Task: estimate the DFT (r2SCAN) result for ZnAu₂Ni (P4/mmm, No. 123).
Answer: volume per atom 14.7 Å3/atom

In the lab, In2O3 (R-3c) shows a volume of 12.61 Å³/atom (diffraction).
Q: What does DFT (r2SCAN) give for corundum-type In₂O₃ (R3̄c, No. 167)?
A: The volume per atom is 12.8 Å3/atom.

When NbLiO2 (P63/mmc) is measured, the volume is 9.66 Å³/atom (diffraction).
Task: estimate the r2SCAN+D4 result for lithium niobite (NbLiO₂).
Answer: volume per atom 9.4 Å3/atom

Q: What does DFT (r2SCAN) give for Ti₂LiN₃ (C2/m, No. 12)?
A: The volume per atom is 9.3 Å3/atom.

Task: estimate the r2SCAN+rVV10 result for Li4NbS2Cl3 (P-6m2).
Answer: volume per atom 15.8 Å3/atom

Q: What does DFT (r2SCAN) give for Ca2MnS3 (P-3m1)?
A: The volume per atom is 21.1 Å3/atom.

Task: estimate the DFT (r2SCAN) result for Al₃Rh₂Y (P6/mmm, No. 191).
Answer: volume per atom 17.0 Å3/atom

Q: What does r2SCAN+U give for FeBa₂O₃ (P3̄m1, No. 164)?
A: The volume per atom is 16.7 Å3/atom.

In experiments on Cu2As (P4/nmm), the volume is 14.21 Å³/atom (diffraction).
Q: What does DFT (r2SCAN) give for Cu₂As (P4/nmm, No. 129)?
A: The volume per atom is 14.0 Å3/atom.

Task: estimate the DFT (r2SCAN) result for DyO₂H (P4̄2₁m, No. 113).
Answer: volume per atom 10.4 Å3/atom

Task: estimate the DFT (r2SCAN) result for Ag₂TeI₆ (C2, No. 5).
Answer: volume per atom 41.0 Å3/atom

Task: estimate the DFT (r2SCAN) result for AlLiF₄ (I4̄m2, No. 119).
Answer: volume per atom 11.0 Å3/atom

Q: What does r2SCAN+rVV10 give for OsTl₂O₂Cl₄ (I4/mmm, No. 139)?
A: The volume per atom is 23.3 Å3/atom.

Task: estimate the DFT (r2SCAN) result for OsU (I2₁3, No. 199).
Answer: volume per atom 17.8 Å3/atom

Q: What does DFT (r2SCAN) give for RhRaO₃ (P6₃/mmc, No. 194)?
A: The volume per atom is 15.1 Å3/atom.

Task: estimate the HSE06+D3 result for NaBi3O4Cl2 (Amm2).
Answer: volume per atom 17.5 Å3/atom

Q: What does DFT (r2SCAN) give for IrPS (P2₁3, No. 198)?
A: The volume per atom is 15.2 Å3/atom.

Q: What does r2SCAN+rVV10 give for Mo₂NbCsS₆ (P6̄, No. 174)?
A: The volume per atom is 24.1 Å3/atom.

Experiment gives PdCs2Cl4 (P4/mmm) a volume of 36.76 Å³/atom (diffraction).
Task: estimate the HSEsol result for PdCs₂Cl₄ (Immm, No. 71).
Answer: volume per atom 44.3 Å3/atom

Q: What does DFT (r2SCAN) give for NH4NiCl3 (I4/mcm)?
A: The volume per atom is 12.5 Å3/atom.

Q: What does DFT (r2SCAN) give for CoMnTiSi (F4̄3m, No. 216)?
A: The volume per atom is 11.4 Å3/atom.

Task: estimate the DFT (PBE) result for Pd₉Ca₂B₅ (P3m1, No. 156).
Answer: volume per atom 15.3 Å3/atom

Task: estimate the DFT (r2SCAN) result for BiYbBa₂O₆ (R3̄, No. 148).
Answer: volume per atom 15.6 Å3/atom

Task: estimate the DFT (r2SCAN) result for KAlSiS4 (I-4).
Answer: volume per atom 26.3 Å3/atom

Q: What does DFT (r2SCAN) give for Sr2LuTaO6 (P21/c)?
A: The volume per atom is 13.6 Å3/atom.

Q: What does DFT (r2SCAN) give for Co₄MnP (P4/nmm, No. 129)?
A: The volume per atom is 10.9 Å3/atom.

Q: What does DFT (r2SCAN) give for Te3O8 (C2)?
A: The volume per atom is 13.3 Å3/atom.

Q: What does r2SCAN+U give for FeK₃O₅ (I4/mcm, No. 140)?
A: The volume per atom is 16.9 Å3/atom.

Task: estimate the r2SCAN+rVV10 result for TaAgFr₂Se₄ (C2, No. 5).
Answer: volume per atom 35.6 Å3/atom

Q: What does DFT (r2SCAN) give for GaGdF₆ (R3̄, No. 148)?
A: The volume per atom is 15.1 Å3/atom.

Task: estimate the DFT (r2SCAN) result for Hf3Ni3Bi4 (I-43d).
Answer: volume per atom 19.9 Å3/atom

Q: What does r2SCAN+rVV10 give for Hf₃Bi₂Lu₂S₁₂ (C2/m, No. 12)?
A: The volume per atom is 24.4 Å3/atom.